Computed values

Within GAM, Sn2Ti(010) (Fddd) (4.8 Å film) is found to have a work function of 3.7 eV.

Al2GeLa8(001) (C2/m) (20.1 Å film) was studied in DFT (LDA), where its density of states within about 0.2 eV of the Fermi level equals 1.015 states/eV per atom.

BeCd3S4(100) (I-42m) (5.6 Å film) was studied in DFT (LDA) (remark: doubtful: it includes the strain energy of another functional's geometry), where its surface energy equals 1.3 J/m².

AsSnTe3 (P-1) was studied in DFT-r2SCAN, where its lattice constant a equals 4.084 Å, its lattice constant b equals 7.599 Å and its lattice constant c equals 10.72 Å.

A neutral strontium vacancy (V_Sr) in Ga2Pt2SrY (C2/m) (24-atom cell, from the pure elements) was studied in r2SCAN+SOC (remark: doubtful: it includes the strain energy of another functional's geometry), where its defect formation energy equals 3.6 eV.

Within OFR2, MAX-phase AlNTi2 is found to have a density of states within about 0.4 eV of the Fermi level of 0.439 states/eV per atom.

Within HISS, MgN2Zn2 (P-3m1) is found to have a calculated band gap of 2.2 eV.

Within HSE03, the (100) surface of Ag2GaBO4 (I-4) (7.3 Å film) is found to have a calculated smallest direct gap of 2.340 eV.

Within DFT-HSE06, substitutional bismuth on the tin site (Bi_Sn) (site 2 of 4) in GeSi7Sn4 (P1) (1 in 12) is found to have a substitution energy of 1.0 eV.

Within DFT-PBEsol, KLi2VO4 (I-42m) (remark: doubtful) is found to have a hole mass (harmonic mean over directions) of 2.728 m_e.

Within rigid-ion Morse (force field), LiO6ScSi2(001) (C2/c) (10.1 Å film) is found to have a surface energy of 1.8 J/m².

A neutral niobium vacancy (V_Nb) (next to 8 Nb) in Nb5W (Cmmm) (24-atom cell) was studied in DFT-PBEsol, where its density of states within about 0.4 eV of the Fermi level equals 1.156 states/eV per atom.

Within rev-vdW-DF2, Al5CuIr4(110) (P4/mmm) (4.2 Å film) is found to have a density of states within about 0.2 eV of the Fermi level of 0.572 states/eV per atom.

A slab model of the (010) surface of CdF4Ni (about 10 Å thick ({110} on the underlying tetragonal axes), with Cl for the outermost F) was studied in HSEsol, where its largest spin moment on one atom equals 1.791 μB.

Within DFT-r2SCAN, a slab model of the (110) surface of MnTiW2 (about 9 Å thick, with Nb for the outermost Ti) is found to have a density of states within about 0.2 eV of the Fermi level of 0.718 states/eV per atom, a spin polarisation near the Fermi level of -8.11 % and a largest spin moment on one atom of 2.920 μB.

Within DFT-PBEsol, Cd3Se2Te (C2) is found to have an energy of formation of -0.4 eV per atom.

A neutral Pt-on-Au antisite (next to 8 Au and 4 Pt) in PtAu3 (Pmmm) (32-atom cell) was studied in DFT-PBEsol, where its density of states within about 0.4 eV of the Fermi level equals 0.474 states/eV per atom.

Within HSE12s, HfScZn3Zr (I4/mmm) is found to have a calculated band gap of 0.0 eV.

Within DFT-HSE06, Cu4Mg3Zr(10-10) (R-3m) (5.1 Å film) is found to have a calculated band gap of 0.0 eV.

Within r2SCAN+rVV10, a 2D sheet of Hf2PtSe10Sn2 (Cm) (1 layer) is found to have a calculated band gap of 1.1 eV.

ordered Ni2BiSbAs1.5P0.5 (P1) was studied in DFT-HSE06 (remark: doubtful: it includes the strain energy of another functional's geometry), where its energy of formation equals -0.2 eV per atom.

Within BLYP, the (100) surface of SrSn2Te3 (Immm) (9.1 Å film) is found to have an electron affinity of 2.9 eV.

Within r2SCAN+rVV10, the (010) surface of Tl4InI5 (Immm) (13.7 Å film) is found to have an electron affinity of 2.7 eV.

BiCa2Na3O6 (Fddd) was studied in MACE-MPA-0 (machine-learned potential), where its volume equals 14 Å³ per atom. Measurements on BiCa2Na3O6 (Fddd) find a volume of 13.41 Å³/atom (294 K, diffraction).